Crystal & Symmetry & Method & Remark & Formation enthalpy [eV per atom] & experimental value \\
\hline
SiGe3S8 & I-42m & rev-vdW-DF2 & - & -0.48 & - \\
SrFe$_2$ZrO$_6$ & Pmn2$_1$, No. 31 & GGA-PBEsol & not the ground state & -2.25 & - \\
Zr₂Pt₂AlBi & I4̄2d, No. 122 & PET-MAD-S 1.6 (machine-learned potential) & - & -1.01 & - \\
Sr$_2$Pb$_4$I$_{11}$Br & Pm, No. 6 & r2SCAN+rVV10 & - & -1.44 & - \\
Zr$_2$Fe$_2$Cu & C2/c, No. 15 & r2SCAN+rVV10 & - & 0.13 & - \\
K$_2$HgTe$_2$ & C2/m, No. 12 & r2SCAN+D3(BJ)-ATM & doubtful: it relaxed to a cell whose proportions differ from the given one's by over 8% & -0.86 & - \\
ScMoCr4 & F-43m & GGA-PBEsol & - & 0.04 & - \\
La$_2$AlSi & Amm2, No. 38 & HSE & doubtful: it includes the strain energy of another functional's geometry & -0.69 & - \\
TiNi$_2$Ga & P4/mmm, No. 123 & optPBE-vdW & doubtful: it includes the strain energy of another functional's geometry & -0.41 & TiNi2Ga (Fm-3m): formation enthalpy = -170 kJ/mol (298 K, direct reaction calorimetry) \\
Ba$_4$Mg$_5$Y & P4/mmm, No. 123 & optPBE-vdW & doubtful: it includes the strain energy of another functional's geometry & -0.07 & - \\
InAlSbAs & P3m1, No. 156 & PET-MAD-S 1.6+D3(BJ) (machine-learned potential) & - & -0.31 & - \\
HfSnPtS6 & Cm & rev-vdW-DF2 & - & -0.88 & - \\
tetragonal cesium strontium chloride & - & PET-OMAD-S (machine-learned potential) & - & -2.35 & - \\
LaRhGa4SiGe & P4mm & BEEF-vdW & - & -0.47 & - \\
BaPbCa$_2$SbBiS & I4mm, No. 107 & DFT-LDA & - & -1.07 & - \\
NbMo3S8 & Cm & rVV10 & - & -1.02 & - \\
SrScAgSSe$_2$ & Cmcm, No. 63 & PET-OMat-S (machine-learned potential) & - & -1.43 & - \\
Hf$_3$Ir$_3$Co$_3$Al$_2$In & Imm2, No. 44 & SevenNet-0 (machine-learned potential) & - & -0.72 & - \\
Fe$_4$Sb$_4$SeS$_3$ & P1, No. 1 & HSE & - & -0.02 & - \\
PbSn$_2$S$_2$Se & Cmc2$_1$, No. 36 & HSE & doubtful: it includes the strain energy of another functional's geometry & -0.43 & - \\
MoIr$_2$Rh$_4$Ga & P4/mmm, No. 123 & PET-MAD-S 1.6 (machine-learned potential) & - & -0.31 & - \\
CuHg$_3$Co$_4$S$_8$ & R$\bar{3}$m, No. 166 & GGA-PBEsol & - & -0.32 & - \\
In$_2$Al$_3$P$_2$As$_3$ & Imm2, No. 44 & r²SCAN & - & -0.54 & - \\
Co$_4$Ni & C2/m, No. 12 & vdW-DF2 & doubtful: it includes the strain energy of another functional's geometry & 0.11 & - \\
IrCo & Pnma, No. 62 & HSE & doubtful: it includes the strain energy of another functional's geometry & 0.03 & - \\
ScCr5 & C2/m & r2SCAN+rVV10 & - & 0.47 & - \\
C54 RuAl$_2$ & - & SevenNet-l3i5 (machine-learned potential) & - & -0.74 & - \\
Mg$_2$Cd$_3$S$_2$Se$_3$ & Cm, No. 8 & PBEsol+D3(BJ) & doubtful: it includes the strain energy of another functional's geometry & -0.84 & - \\
Ru$_4$CoAu$_4$ & I4/mmm, No. 139 & MACE-MPA-0 (machine-learned potential) & - & 0.35 & - \\
PoSbBr & P3m1, No. 156 & rVV10 & - & -0.47 & - \\
InAl$_6$Sb$_7$ & R3m, No. 160 & PET-OMAD-S+D3(BJ) (machine-learned potential) & - & -0.02 & - \\
Ta2Ti3WMo10 & Pmmm & r²SCAN & - & -0.12 & - \\